Simulation summary

Formula, Space group, Case, Functional, Remark, Mean atomic volume [Å³/atom], experiment
TaV2Pd2, "Fmmm, no. 69", -, HSE, -, 14.8, -
La2Pd4PtAu3Ag2, "Pm, no. 6", -, r²SCAN, -, 19.2, -
SnMoS4, "Pm, no. 6", -, optB88-vdW, -, 21.6, -
Mn2CdZnO4, "I-42m, no. 121", -, r²SCAN, not the ground state, 13.6, -
Ga3PAs2, "Cmc21, no. 36", -, r²SCAN+SOC, -, 21.9, -
Mg2HgZn5S8, "P3m1, no. 156", -, r²SCAN+rVV10, -, 20.8, -
Sc2In2C, "R-3m, no. 166", -, MACE-MPA-0 (machine-learned potential), -, 20.4, -
CsGeSbBr6, "P312, no. 149", -, GGA-PBEsol, -, 40.0, -
1T-titanium disulfide, -, -, HSE06+D3(BJ), -, 17.9, volume 19.14 Å³/atom (diffraction)
ZrV2B2, I4/mmm, -, TM, -, 11.6, -
InGa3P3As, "Amm2, no. 38", +1% uniaxial strain along [001], GFN1-xTB (tight binding), -, 23.5, -
AgHg2AlSe4, "I-42m, no. 121", -, r²SCAN, -, 27.0, -